Calculated properties

Compound	Symmetry	Case	expt.	Method	Result
Sc2SeP	R-3m	-	-	GGA-PBEsol	lowest optical phonon at the zone centre (negative if imaginary) 176.9 cm⁻¹; resistivity from phonons at 300 K (in the basal plane) 14.28 μΩ cm; resistivity from phonons at 300 K (along c) 23.76 μΩ cm; electron-phonon coupling constant λ 0.257; electrons' mean free path at 300 K 9.417 nm
ScZrNi2	Amm2	-	-	SevenNet-l3i5 (machine-learned potential)	lowest optical phonon at the zone centre (negative if imaginary) 116.4 cm⁻¹
monoclinic GeSi3	#10	ε_biax = -1.5% in the (010) plane, all other strains zero	-	PET-OMat-S (machine-learned potential)	lowest optical phonon at the zone centre (negative if imaginary) 74.56 cm⁻¹
rhombohedral Na2HfTeO6	#148	-	-	HSE	lowest optical phonon at the zone centre (negative if imaginary) 80.96 cm⁻¹
B19 MoIr	Pmma	-	-	r²SCAN	lowest optical phonon at the zone centre (negative if imaginary) 93.87 cm⁻¹
Be4Te3Se	Amm2	-	-	GGA-PBEsol	lowest optical phonon at the zone centre (negative if imaginary) 24.44 cm⁻¹
tetragonal Sn3Si7	#119	-	-	SevenNet-0 (machine-learned potential)	lowest optical phonon at the zone centre (negative if imaginary) 36.53 cm⁻¹
tetragonal Mg4CuZn	#97	-	-	HSE	lowest optical phonon at the zone centre (negative if imaginary) 116.7 cm⁻¹
orthorhombic Zr3NiO	#63	under biaxial strain of +1% in the (001) plane	-	GGA-PBEsol	lowest optical phonon at the zone centre (negative if imaginary) 87.21 cm⁻¹
ZnLa2	P4/mmm	-	-	MACE-MPA-0 (machine-learned potential)	lowest optical phonon at the zone centre (negative if imaginary) 44.99 cm⁻¹
rhombohedral Hf2Ti3Pt	#166	-	-	GGA-PBEsol	lowest optical phonon at the zone centre (negative if imaginary) 80.05 cm⁻¹
trigonal In4N3As	#156	-2.4% uniaxial strain parallel to [0001]	-	SOGGA	lowest optical phonon at the zone centre (negative if imaginary) 28.86 cm⁻¹
rhombohedral CuInSn	#166	-	-	PET-MAD-S 1.6 (machine-learned potential)	lowest optical phonon at the zone centre (negative if imaginary) 55.53 cm⁻¹
Ba2Ir2AgRhB4	C222	-	-	r²SCAN	lowest optical phonon at the zone centre (negative if imaginary) 72.39 cm⁻¹
α-Ga2O3	-	ε_biax = -3.6% in the (10-10) plane, all other strains zero	Ga2O3 (R-3c): refractive index 2.01 (film, 269 nm, at 633 nm, spectroscopic ellipsometry); unstrained Ga2O3 (α, corundum, R-3c): electronic permittivity 3.69	GGA-PBEsol	lowest optical phonon at the zone centre (negative if imaginary) 171.3 cm⁻¹; mean electronic relative permittivity 4.210; long-wavelength refractive index (mean over directions) 2.052
cubic Pd3In	#221	-0.8% uniaxial strain parallel to [110]	-	r²SCAN	lowest optical phonon at the zone centre (negative if imaginary) 117.5 cm⁻¹